{"formula": "BaSr3O4", "sg": "Pm-3m", "xc": "HSE06", "computed least direct gap [eV]": 3.90}
{"formula": "NaInGeSe4", "sg": "P21/c", "xc": "HSE06", "computed least direct gap [eV]": 2.43}
{"formula": "alpha-TiNBr", "xc": "HSE06+D3", "computed least direct gap [eV]": 1.60, "density [g/cm³]": 4.50, "energy above competing phases [meV/atom]": 8}
{"formula": "Sr3V2O8", "sg": "R-3m", "measured": "band gap = 3.45 eV (powder, 295 K, UV-visible diffuse reflectance)", "xc": "HSE06", "computed least direct gap [eV]": 5.48, "computed band gap with spin-orbit coupling [eV]": 5.29}
{"formula": "cubic PbHfO3", "measured": "PbHfO3 (perovskite, Pbam): band gap = 3.4 eV (optical measurement)", "xc": "HSE06", "computed least direct gap [eV]": 3.50}
{"formula": "Ca2GeSiN4", "sg": "I-42m", "xc": "HSE06", "computed least direct gap [eV]": 2.70}
{"formula": "InPO4", "sg": "Pnma", "measured": "InPO4 (Cmcm): density = 4.9 g/cm³; InPO4 (orthorhombic, Cmcm): band gap = 4.5 eV", "xc": "HSE06", "computed least direct gap [eV]": 5.05, "computed band gap with spin-orbit coupling [eV]": 4.88, "density [g/cm³]": 4.64, "energy above competing phases [meV/atom]": -47}
{"formula": "stannite-type CuZn2InSe4", "xc": "HSE06", "computed least direct gap [eV]": 1.48, "computed band gap with spin-orbit coupling [eV]": 1.38}